Calculated properties

Calculations on Ti2Ga (P63/mmc) with DFT (r2SCAN) yield a DOS within ~0.4 eV of E<sub>F</sub> of 0.973 states/eV per atom.

With DFT-PBEsol, we obtain for N<sub>i</sub>[0] in hexagonal RuPt (P-6m2) (supercell of 36 atoms) a DOS within ~0.4 eV of E<sub>F</sub> of 1.257 states/eV per atom.

With LAK, we obtain for A15 Nb<sub>3</sub>Pb (Pm-3n) a DOS within ~0.4 eV of E<sub>F</sub> of 1.044 states/eV per atom.

Calculations on S<sub>C</sub> (site 1 of 3) in rhombohedral Ti<sub>4</sub>NbAl<sub>2</sub>C<sub>3</sub> (R3m) (1-in-12 replacement) with DFT (r2SCAN) yield a DOS within ~0.4 eV of E<sub>F</sub> of 0.364 states/eV per atom.

With vdW-DF, we obtain for monoclinic Cs<sub>2</sub>CrFeCl<sub>6</sub> (C2/m) (remark: doubtful) a DOS within ~0.4 eV of E<sub>F</sub> of 0.496 states/eV per atom and a spin polarization P close to the Fermi level of -8.23 %.

With AM05, we obtain for tetragonal ThTc<sub>2</sub>Si<sub>2</sub> (I4/mmm) (at a (001) biaxial strain of +1.6%, indices referred to the ordered structure's axes) a DOS within ~0.4 eV of E<sub>F</sub> of 0.861 states/eV per atom.

Calculations on V<sub>O</sub>[0] (site 2 of 6) in orthorhombic NbTi<sub>3</sub>O<sub>8</sub> (Pmm2) (supercell of 24 atoms) with DFT-PBE yield a DOS within ~0.4 eV of E<sub>F</sub> of 0.383 states/eV per atom.

With PBE+D3(BJ), we obtain for Au<sub>i</sub>[0] in cubic Au (Fm-3m) (supercell of 27 atoms) a DOS within ~0.4 eV of E<sub>F</sub> of 0.296 states/eV per atom.

Calculations on As<sub>Si</sub>[0] in cubic FeSiAs (F-43m) (supercell of 24 atoms) with revTPSS yield a DOS within ~0.4 eV of E<sub>F</sub> of 0.603 states/eV per atom.

Calculations on Y166 (YMn₆Sn₆) (P6/mmm, no. 191) with revPBE yield a DOS within ~0.4 eV of E<sub>F</sub> of 0.579 states/eV per atom, a spin polarization P close to the Fermi level of -17.88 % and a max. atomic spin moment m<sub>s</sub> of 2.402 μB. Measurements on YMn6Sn6 (P6/mmm) find an ordered moment of 2.26 μB (single crystal, for Mn, 3 K, saturation magnetization per Mn).

Calculations on a neutral Ti vacancy (site 3 of 3) in Nb3Ti5Si8 (Cmmm) (32-atom cell) with DFT-PBE yield a DOS within ~0.4 eV of E<sub>F</sub> of 0.662 states/eV per atom.

Calculations on a neutral B interstitial in hcp Ag (P63/mmc) (under -0.75% of biaxial strain in the (0001) plane, 36-atom cell) with PBE+D3(BJ) yield a DOS within ~0.4 eV of E<sub>F</sub> of 0.278 states/eV per atom.